[r2SCAN meta-GGA] hexagonal La-Pd-Ga compound La6PdGa2 (0001) surface [P-62m]: surface energy = 0.9 J/m^2
[r2SCAN meta-GGA] orthorhombic Ba3GeO (121) surface [Pnma] (remark: perhaps lowered by a distortion): surface energy = 0.5 J/m^2
[r2SCAN meta-GGA] FeB2 [P63/mmc]: volume per atom = 8 Å³/atom [experimental value: FeB2 (P6/mmm): volume 8.12 Å³/atom (diffraction)]
[HSE06, as a correction to r2SCAN] tetragonal potassium dysprosium scandium oxide (K3DySc2O6) [I-42d], (103) surface (remark: 4f levels left out): depth of the HSE06 conduction band minimum below the vacuum level = 0.14 eV, HSE06 ionization potential of the most stable surface = 5.04 eV
[DFT-LDA] orthorhombic Mg-Ag compound Mg3Ag5 [Cmmm]: density = 7.67 g/cm3, density of states at the Fermi level = 0.30 per eV per atom
[HSE06 hybrid DFT] rhombohedral RbCrGeSe2S2 [R3]: computed Eg (direct) = 1.95 eV, computed Eg (with SOC) = 1.55 eV
[HSE06 hybrid DFT] rhombohedral bismuth gallium oxide (Bi3Ga5O12) [R3c]: computed Eg (direct) = 4.19 eV
[r2SCAN meta-GGA] tetragonal protactinium platinum silicide (PaPt5Si) [P4/mmm], (111) surface: workfunction = 4.4 eV
[r2SCAN meta-GGA] cubic Sr8Al12SbO24I (211) surface [P-43m] (remark: may be polar): surface energy = 1.3 J/m^2
[HSE06 hybrid DFT] tetragonal Y3SiN4H [I4/mcm]: computed Eg (direct) = 2.75 eV, computed Eg (with SOC) = 2.76 eV
[r2SCAN meta-GGA] orthorhombic In3Al3SiS8 [P222], element: In: average screening contribution to the In 3d5/2 shift = 0.93 eV
[r2SCAN+U] triclinic Na4Fe5Ge7O24 [P1]: volume per atom = 12 Å³/atom
[HSE06 hybrid DFT] Zn5I2O12 [Pn-3]: computed bandgap = 2.7 eV
[r2SCAN meta-GGA] tetragonal Zr-Zn-Ga compound ZrZnGa2 [P4/mmm]: volume per atom = 17 Å³/atom
[r2SCAN meta-GGA] monoclinic thallium cobalt sulfide (TlCo3S5) [C2/m]: bulk modulus B = 76 GPa
[HSE06 hybrid DFT] cubic Cu3PS4 [P-43m]: computed bandgap = 0.8 eV